{"formula": "wurtzite CdS", "sg": "#186", "case": "+3% uniaxial strain along [0001], other dimensions held", "xc": "r2SCAN", "energy relative to the unstrained cell [meV/atom]": 5.858, "uniaxial stress, positive in tension [GPa]": 2.744}
{"formula": "Mg₃Zr", "sg": "#187", "xc": "r2SCAN-L", "formation energy [eV per atom]": 0.02}
{"formula": "W₂GeC", "sg": "#194", "xc": "HSE06", "bulk modulus [GPa]": 263}
{"formula": "Sr₂LuAsO₆", "sg": "#12", "xc": "PBEsol", "formation energy [eV per atom]": -2.70}
{"formula": "Ga4AlBN6", "sg": "R3", "case": "+1% uniaxial strain along [0001]", "xc": "r2SCAN", "static dielectric constant": 10.0}
{"formula": "InAlP2", "sg": "P-4m2", "case": "+3% biaxial strain in the (100) plane", "xc": "GW (G0W0@HSE06)", "calculated band gap [eV]": 2.07, "measured": "Al0.5In0.5P (alloy, F-43m): smallest direct gap 2.69 eV (film, 5 K)"}
{"formula": "K₂RbYI₆", "sg": "#146", "xc": "r2SCAN", "remark": "without LO-TO splitting", "highest zone-center phonon frequency [cm⁻¹]": 156}
{"formula": "Zr₃Ir₂In₃", "sg": "#189", "xc": "PBEsol", "formation energy [eV per atom]": -0.65}
{"formula": "BeZn₃S₂Se₂", "sg": "#160", "xc": "PBEsol", "elastic Debye temperature [K]": 345.1}
{"formula": "In₃Al₃N₅As", "sg": "#156", "xc": "LDA", "calculated band gap [eV]": 0.00}
{"formula": "defect chalcopyrite MnGa₂Se₄", "case": "-3.6% biaxial strain in the (001) plane, other dimensions held", "xc": "B3LYP", "net magnetic moment [μB per atom]": 0.71}
{"formula": "K₆OTe₂", "sg": "#164", "xc": "r2SCAN", "volume [Å³ per atom]": 32.7}
{"formula": "MgSr₂Al₇", "sg": "#115", "xc": "PBEsol", "remark": "without LO-TO splitting", "highest zone-center phonon frequency [cm⁻¹]": 370}
{"formula": "Co₂PdAl₃", "sg": "#123", "xc": "r2SCAN", "remark": "without LO-TO splitting", "highest zone-center phonon frequency [cm⁻¹]": 397}
{"formula": "Ir2Ni2GeSi", "sg": "P4mm", "xc": "PET-OMat-S (machine-learned potential)", "bulk modulus [GPa]": 215}
{"formula": "orthorhombic CsPbBr₃", "case": "+1.6% uniaxial strain along [010]", "xc": "r2SCAN", "longest distance from Cs to its first shell of neighbours [Å]": 3.892, "mean transverse strain [%]": -0.571}
{"formula": "In₄PAs₃", "sg": "#115", "xc": "PBEsol", "remark": "without LO-TO splitting", "highest zone-center phonon frequency [cm⁻¹]": 298}
{"formula": "Pd5Ge", "sg": "R32", "xc": "PET-OMat-S (machine-learned potential)", "volume [Å³ per atom]": 15.2}
{"formula": "InGa₂N₃", "sg": "#119", "xc": "PBEsol", "volume [Å³ per atom]": 12.7}
{"formula": "Sr₂CoZnO₂Se₂", "sg": "#156", "xc": "optB88-vdW+U", "remark": "not the ground state", "net magnetic moment [μB per atom]": 0.38}
{"formula": "Zr₂InAl", "sg": "#123", "case": "-1% biaxial strain in the (100) plane", "xc": "HSE06", "volume [Å³ per atom]": 20.3}
{"formula": "Mg₃ZnO₄", "sg": "#65", "case": "-1% biaxial strain in the (001) plane", "xc": "LDA", "volume [Å³ per atom]": 9.1}
{"formula": "Pb2Sn2HgS5", "sg": "Cm", "case": "-0.75% biaxial strain in the (010) plane", "xc": "r2SCAN", "remark": "without LO-TO splitting", "highest zone-center phonon frequency [cm⁻¹]": 333}
{"formula": "MgCd₄S₂Se₃", "sg": "#160", "xc": "HSE06", "calculated smallest direct gap [eV]": 1.802, "hole mass (harmonic mean over directions) [m_e]": 0.367, "shear modulus (Hill average) [GPa]": 17.60, "Young's modulus (Hill average) [GPa]": 47.54, "elastic constant C11 [GPa]": 81.62, "elastic constant C12 [GPa]": 40.84}
{"formula": "Pb₄CdS₃Se₂", "sg": "#107", "xc": "vdW-DF3-opt1", "remark": "doubtful: the gap is so narrow that the bands may be crossed or inverted", "calculated smallest direct gap [eV]": 0.472}
{"formula": "ω-Nb", "xc": "PBEsol", "density of states within about 0.2 eV of the Fermi level [states/eV per atom]": 0.925, "mean Fermi velocity [10⁵ m/s]": 4.519}
{"formula": "Si2GeSn", "sg": "Fmm2", "case": "+0.5% uniaxial strain along [001]", "xc": "r2SCAN", "longest distance from Ge to its first shell of neighbours [Å]": 2.595, "mean transverse strain [%]": -0.140}
{"formula": "Rb2ZnSiTe4", "sg": "I-42m", "xc": "HSE06", "remark": "without LO-TO splitting", "highest zone-center phonon frequency [cm⁻¹]": 366}
{"formula": "Y₂SSe₂", "sg": "#71", "xc": "PET-OMAD-S (machine-learned potential)", "remark": "without LO-TO splitting", "highest zone-center phonon frequency [cm⁻¹]": 275}
{"formula": "GaAlPSb", "sg": "#25", "xc": "r2SCAN", "formation energy [eV per atom]": -0.36}
{"formula": "Zn₃S₂Se", "sg": "#119", "case": "-1% biaxial strain in the (100) plane", "xc": "r2SCAN", "energy relative to the unstrained cell [meV/atom]": 1.848, "mean in-plane stress, positive in tension [GPa]": -1.368}
{"formula": "Ni₇Ge", "sg": "#225", "case": "+3.6% biaxial strain in the (001) plane", "xc": "PET-OMat-S (machine-learned potential)", "volume [Å³ per atom]": 11.3}